| Compound | Symmetry | System | Theory | Remark | Result | measured |
|---|---|---|---|---|---|---|
| C7H4Br2O | P21/m | +1.5% biaxial strain in the (010) plane | HSE06+D3 | - | volume 13.6 Å³/atom | unstrained C7H4Br2O (P21/m): volume 12.96 Å³/atom (123 K, diffraction) |
| NbF5 | P4/n | at p = 3 GPa | HSE06+D3 | - | CBM effective mass 2.64 m_e | - |
| Pd2Cu2Ag3 | Cm | +3% (010) biaxial strain | r2SCAN meta-GGA | - | volume 15.1 Å³/atom | - |
| TiVO4 | I-4m2 | -1.5% (001) biaxial strain | LAK | - | net magnetization 0.17 μB/atom | - |
| Ru4PtNi | Pm | ordered, space group Pm | optPBE-vdW | doubtful: it includes the strain energy of another functional's geometry | total energy with respect to the Amm2-ordered phase -8.200 meV atom⁻¹ | - |
| ZnCdSn4O6 | Pm | - | DFT (PBEsol) | - | computed bandgap energy 0.45 eV | - |
| ScTi2In3 | Cmmm | - | DFT (PBEsol) | - | computed bandgap energy 0.00 eV | - |
| Hf5Al4 | P63/mcm | - | DFT (PBEsol) | - | volume 18.7 Å³/atom | - |